Benchmark for C13H6F3I2N (P212121)

Volume: calculated: HSE06+D3 14.15 Å³/atom; DFT (LDA) 12.77 Å³/atom; r²SCAN+D3(BJ) 13.7 Å³/atom; rVV10 13.51 Å³/atom | lab: 13.91 Å³/atom (120 K, diffraction)